DFT results

DFT-PBEsol gives Ti$_3$NbC$_3$ [Cmcm, no. 63] an elastic Debye temperature of 734.4 K.
vdW-DF2 predicts that ordered Au$_2$Al$_{0.5}$Ga$_{0.5}$ [Pmc2$_1$, no. 26] (remark: doubtful: it includes the strain energy of another functional's geometry) has an energy of formation of -0.05 eV/atom.
DFT (LDA) predicts that Al$_7$P$_2$AsSb$_4$ [R3m, no. 160] (remark: doubtful: it includes the strain energy of another functional's geometry) has an energy of formation of -0.26 eV/atom.
DFT-HSE06 gives RhSnTe [P2$_1$/c, no. 14] a volume of 22.1 Å³/atom.
DFT-PBEsol gives Zn$_2$HgS$_2$Te [Cm, no. 8] (with the lattice vectors of Cd$_2$HgS$_2$Te) a bulk modulus of 27 GPa.
PBE0 gives KIF [I4/mmm, no. 139] a theoretical band gap of 2.86 eV.
Measurements on HfS3 (monoclinic ZrSe3-type, P21/m) find a smallest direct gap of 2.3 eV (nanostructure, UV-vis-NIR absorption). HLE17 gives hafnium trisulfide (HfS$_3$) [Cmcm, no. 63] (biaxial ε$_∥$ = -1%, (010) plane) a theoretical smallest direct gap of 1.466 eV.
DFT-PBEsol gives AgCd6Sn [P4/mmm] a volume of 21.0 Å³/atom.
DFT-PBEsol predicts that Ag$_2$InGaS$_4$ [I-42m, no. 121] has a theoretical smallest direct gap of 0.331 eV.
PET-OMat-S (machine-learned potential) predicts that Ti$_6$RuBi [Pm-3, no. 200] (P = 6 GPa) has a volume of 16.4 Å³/atom.
DFT-PBEsol predicts that CsMgBiCl$_6$ [P312, no. 149] (P = 3 GPa) has a volume of 28.4 Å³/atom.
PBEsol+D3(BJ)-ATM gives plutonium dodecaboride (PuB$_{12}$) [Fm-3m, no. 225] a lowest optical phonon at the zone centre (negative if imaginary) of 243.3 cm⁻¹.